Experimentally, PdSn (Pnma) has a = 6.13, b = 3.87, c = 6.32 Å (diffraction, on the paper's own axes). According to GGA-PBEsol, MnP-type PdSn has a lattice constant a of 6.129 Å, a lattice constant b of 3.932 Å, a lattice constant c of 6.300 Å, a density of 9.850 g/cm³, a mean distance to the nearest neighbour of 2.659 Å and a shortest distance between two atoms of 2.659 Å.

At the GGA-PBE level, Lu substituting for Sr in SrCu2O2 (Fddd) (1 in 6) shows a lattice constant a of 7.960 Å, a lattice constant b of 7.888 Å, a lattice constant c of 9.656 Å, a mean distance from the doped site to its 6 nearest neighbours of 2.305 Å and a change in volume per atom of -0.313 %.

At the rev-vdW-DF2 level, selenium replacing chlorine in CdCl2-type NiCl2 (doped with 12.5% selenium and biaxially strained by -2% in the (0001) plane) shows a lattice constant a of 3.380 Å, a lattice constant c of 17.21 Å, a mean distance from the doped site to its 3 nearest neighbours of 2.378 Å and a change in volume per atom of 0.094 %.

In the lab, Hg3Bi2S2Cl8 (C2/m) shows a = 12.938, b = 7.383, c = 9.261 Å (on the paper's own axes). At the r2SCAN+D3(BJ) level, Hg3Bi2S2Cl8 (C2/m, monoclinic) shows a lattice constant a of 13.03 Å, a lattice constant b of 7.428 Å, a lattice constant c of 9.296 Å and a β of the conventional cell of 117.2 °.

According to GGA-PBEsol, KZnBi (P4/nmm, tetragonal) has a lattice constant a of 4.705 Å, a lattice constant c of 8.042 Å, a density of 5.848 g/cm³, a mean distance to the nearest neighbour of 3.061 Å and a shortest distance between two atoms of 2.846 Å.

According to r²SCAN, carbon replacing nitrogen (next to 3 Ga and 3 Sc) in ordered Sc0.75Ga0.25N (R-3m, rhombohedral) (1-in-16 replacement) has a lattice constant a of 3.159 Å, a lattice constant c of 30.43 Å, a mean distance from the doped site to its 6 nearest neighbours of 2.197 Å and a change in volume per atom of 0.838 %.

According to GGA-PBEsol, a freestanding sheet of SbTaSe4 has a lattice constant a of 3.518 Å, a lattice constant b of 6.614 Å, a mean distance to the nearest neighbour of 2.611 Å, a height between the outermost atoms of 3.383 Å and a mean distance from Sb to its 6 nearest neighbours of 2.837 Å.

At the GGA-PBEsol level, Nb substituting for Ti in ZrTiO4 (Pmma) (1 in 8) shows a lattice constant a of 3.905 Å, a lattice constant b of 3.892 Å, a lattice constant c of 10.14 Å, a mean distance from the doped site to its 6 nearest neighbours of 1.990 Å and a change in volume per atom of 0.826 %.

At the GGA-PBE level, Pb4SeS3 (Pm-3m) shows a lattice constant a of 6.061 Å, a density of 7.489 g/cm³, a mean distance to the nearest neighbour of 3.030 Å and a mean distance from Pb to its 6 nearest neighbours of 3.030 Å.

At the GGA-PBEsol level, HfZr2MoB8 (Pmmm) shows a lattice constant a of 3.125 Å, a lattice constant b of 5.398 Å and a lattice constant c of 6.821 Å.

At the PBE+D3(BJ) level, iodine replacing selenium (site 1 of 3) in NbMoSSe3 (P3m1, trigonal) (1-in-12 replacement) shows a lattice constant a of 3.330 Å, a lattice constant c of 12.44 Å, a mean distance from the doped site to its 3 nearest neighbours of 2.726 Å and a change in volume per atom of 0.625 %.

When OsSi (P213) is measured, a = 4.729 Å. According to GGA-PBE, FeSi-type OsSi (P213, cubic) has a lattice constant a of 4.793 Å.

According to GGA-PBEsol, In3Ga2PAs4 (Cm, monoclinic) has a lattice constant a of 7.197 Å, a lattice constant b of 4.158 Å and a lattice constant c of 17.20 Å.

At the GGA-PBEsol level, germanium replacing arsenic (site 1 of 2) in Al7P2As2Sb3 (Cm, monoclinic) (1-in-6 replacement) shows a lattice constant a of 7.110 Å, a lattice constant b of 4.106 Å, a lattice constant c of 23.89 Å, a mean distance from the doped site to its 4 nearest neighbours of 2.457 Å and a change in volume per atom of 0.014 %.

At the GGA-PBEsol level, mercury replacing aluminum in LaYAl2O6 (R32, rhombohedral) (1-in-8 replacement) shows a lattice constant a of 5.377 Å, a lattice constant c of 13.16 Å, a mean distance from the doped site to its 6 nearest neighbours of 2.190 Å and a change in volume per atom of 5.042 %.

At the GGA-PBEsol level, Fe3CoPdNi (Cm, monoclinic) shows a lattice constant a of 7.982 Å, a lattice constant b of 3.606 Å, a lattice constant c of 5.086 Å, a density of 9.318 g/cm³, a mean distance to the nearest neighbour of 2.478 Å and a β of the conventional cell of 107.6 °.

According to GGA-PBE, C substituting for N (next to 1 Hf and 3 Si) in Hf3Si3N8 (R-3m) (1 in 16) has a lattice constant a of 5.936 Å, a lattice constant c of 15.26 Å, a mean distance from the doped site to its 4 nearest neighbours of 2.099 Å and a change in volume per atom of 1.017 %.

According to GGA-PBEsol, a freestanding sheet of TiSSe has a lattice constant a of 3.413 Å, a mean distance to the nearest neighbour of 2.442 Å, a height between the outermost atoms of 2.971 Å and a mean distance from Ti to its 6 nearest neighbours of 2.470 Å.

At the GGA-PBE level, MgCdZn3O5 (R3m, rhombohedral) shows a lattice constant a of 3.324 Å and a lattice constant c of 41.31 Å.

According to rev-vdW-DF2, indium replacing molybdenum (site 4 of 4) in ordered MoSe0.25Te1.75 (P3m1, trigonal) (1-in-12 replacement) has a lattice constant a of 3.537 Å, a lattice constant c of 27.90 Å, a mean distance from the doped site to its 6 nearest neighbours of 2.957 Å and a change in volume per atom of 1.918 %.

According to GGA-PBE, InLiO (P4/mmm, tetragonal) has a lattice constant a of 3.033 Å, a lattice constant c of 4.528 Å, a density of 5.491 g/cm³, a mean distance to the nearest neighbour of 2.184 Å and a shortest distance between two atoms of 2.145 Å.

When Cu2O (Pn-3m) is measured, a = 4.26 Å (cubic). According to GGA-PBEsol, Cu2O (Pn-3m, cubic) has a lattice constant a of 4.220 Å.

According to PBE+D3(BJ), Sb substituting for Se in 1T-PtSe2 (P-3m1) (under -2% of biaxial strain in the (0001) plane, 1 in 18) has a lattice constant a of 3.696 Å, a lattice constant c of 5.011 Å, a mean distance from the doped site to its 3 nearest neighbours of 2.637 Å and a change in volume per atom of 0.777 %.

At the r2SCAN+D3(BJ) level, nitrogen replacing sulfur in ordered MoS0.5Se1.5 (P3m1, trigonal) (1-in-4 replacement) shows a lattice constant a of 3.254 Å, a lattice constant c of 12.80 Å, a mean distance from the doped site to its 3 nearest neighbours of 1.999 Å and a change in volume per atom of -1.231 %.